Simulation summary

Within PET-OMat-S (machine-learned potential), GePbC [P3m1, no. 156] is found to have a volume of 21 Å³ per atom.
Co4GeSi3 [P2_1, no. 4] was studied in PBEsol, where its volume equals 12 Å³ per atom.
Within LDA, GaAlNP [P3m1, no. 156] is found to have a volume of 15 Å³ per atom.
PbSnS2 [P4/mmm, no. 123] was studied in PBE, where its volume equals 26 Å³ per atom.
Within PET-MAD-S 1.6 (machine-learned potential), HfWO5 [I4mm, no. 107] is found to have a volume of 19 Å³ per atom.
MoSiC2 [P-4m2, no. 115] ((001) in-plane biaxial strain of +2%) was studied in PBE, where its volume equals 12 Å³ per atom.
TaMo2CN2 [Cm, no. 8] was studied in PET-OMat-S (machine-learned potential), where its volume equals 11 Å³ per atom.
PdNi [P-3m1, no. 164] ((0001) in-plane biaxial strain of -2%) was studied in MACE-MPA-0 (machine-learned potential), where its volume equals 13 Å³ per atom.
GaAlPAs [R3m, no. 160] was studied in r2SCAN, where its volume equals 22 Å³ per atom.
Within PBEsol, SnSi4 [R-3m] is found to have a volume of 23 Å³ per atom.
BiInO2Se [I4mm, no. 107] was studied in vdW-DF-cx, where its volume equals 18 Å³ per atom.
AlB7N8 [P-6m2, no. 187] (at p = 3 GPa) was studied in PBE+D3, where its volume equals 9 Å³ per atom.
Ta3NbC4 [P2/m, no. 10] was studied in MACE-MPA-0 (machine-learned potential), where its volume equals 11 Å³ per atom.
Within PBEsol, Pb2ZrTiO6 [Amm2, no. 38] (at p = 15 GPa) is found to have a volume of 12 Å³ per atom.
Ti2NbMoO8 [Pm, no. 6] was studied in PBE, where its volume equals 11 Å³ per atom.
GaAl2AsSb2 [Imm2, no. 44] (at p = 4.5 GPa) was studied in r2SCAN, where its volume equals 25 Å³ per atom.
Within PET-OMat-S (machine-learned potential), Pt2GaBi [Pmmn, no. 59] is found to have a volume of 20 Å³ per atom.
MgHfZr2 [Pmm2] (at 8 GPa) was studied in PET-MAD-S 1.6 (machine-learned potential), where its volume equals 20 Å³ per atom.
MgGeN2 [R3m, no. 160] ((0001) in-plane biaxial strain of -0.75%) was studied in PBEsol, where its volume equals 12 Å³ per atom.
rock salt LaSb was studied in PBE, where its volume equals 35 Å³ per atom. In experiments on it, the volume is 34.35 Å³/atom (diffraction).
HgRuP2 [R3m, no. 160] (at p = 3 GPa) was studied in PBE, where its volume equals 21 Å³ per atom.
Within PET-OMAD-S+D3(BJ) (machine-learned potential), KLi6BiO6 [R-3m, no. 166] (under uniaxial strain of +0.5% in the [1-100] direction) is found to have a volume of 10 Å³ per atom. Experimentally, unstrained KLi6BiO6 (R-3m) has a volume of 10.65 Å³/atom (293 K, diffraction).
Within PBE, La2FeAlO6 [P4/mmm, no. 123] is found to have a volume of 11 Å³ per atom.
Within PBE, W3MoSi8 [Cmmm, no. 65] ((100) in-plane biaxial strain of +0.5%) is found to have a volume of 14 Å³ per atom.
InGaAsSb [I-4m2, no. 119] was studied in PET-OMAD-S (machine-learned potential), where its volume equals 28 Å³ per atom.
Within PBE, Ga3AlN3Sb [P3m1, no. 156] is found to have a volume of 15 Å³ per atom.
β-SbO2 (under uniaxial strain of -0.8% in the [001] direction) was studied in PBEsol+D3(BJ), where its volume equals 12 Å³ per atom. In the lab, unstrained SbO2 (C2/c) shows a volume of 12.66 Å³/atom (diffraction).
SnSi4Ge5 [I-4, no. 82] (under uniaxial strain of +1.6% in the [001] direction) was studied in r2SCAN, where its volume equals 23 Å³ per atom.
Cd5HgSe3Te3 [Cm] (+1% uniaxial strain along [100]) was studied in LDA, where its volume equals 31 Å³ per atom.
Within PBEsol, LaPt3B [P6/mmm, no. 191] is found to have a volume of 16 Å³ per atom.
Within LDA, WMoS4 [P-6m2] (-1% biaxial strain in the (0001) plane) is found to have a volume of 17 Å³ per atom.
PbF2 [Fm-3m, no. 225] was studied in LDA, where its volume equals 16 Å³ per atom. When PbF2 (Fm-3m) is measured, the volume is 18.02 Å³/atom (diffraction).